Simulation summary

When MnFe₂Co₄Pd₂ [P3m1] is calculated with hybrid DFT (HSE06) (remark: doubtful: it includes the strain energy of another functional's geometry), the formation energy is 0.01 eV/atom.
When ScAu₂Ga₇ [I4/mmm] is calculated with MS2 (remark: doubtful: it includes the strain energy of another functional's geometry), the formation energy is -0.33 eV/atom.
We ran DFT (PBEsol) on GaBAs₂ [R3m] and found that its formation energy is 0.03 eV/atom.
When BaSrIn₂P₂ [P3̄m1] is calculated with DFT-LDA, the formation energy is -0.72 eV/atom.
We ran DFT (PBEsol) on Hf3Si4C7 [R3m] and found that its formation energy is -0.08 eV/atom.
When AgCrTe₂ [R3̄m] is calculated with DFT (PBEsol), the formation energy is 0.01 eV/atom.
We ran DFT (r2SCAN) on WFeCo₄Al₂ [R3̄m] and found that its formation energy is -0.33 eV/atom.
We ran RPA@r2SCAN on Li2MoO4 [Fd-3m] and found that its formation energy is -2.20 eV/atom. In the lab, Li2MoO4 (R-3) shows a formation enthalpy of -1520 kJ/mol (298.15 K, National Bureau of Standards evaluation of thermochemical measurements).
When CsZnP [P6̄m2] is calculated with DFT-LDA, the formation energy is -0.46 eV/atom.
We ran DFT (PBEsol) on La₂Rh₃Al [R3̄m] and found that its formation energy is -0.82 eV/atom.
We ran MS0 on Y₂ZrIr₃ [P4/mmm] and found that its formation energy is -0.78 eV/atom.
When V3SnGe5 [C2] is calculated with r2SCAN+D3(BJ)-ATM (remark: doubtful: it includes the strain energy of another functional's geometry), the formation energy is -0.07 eV/atom.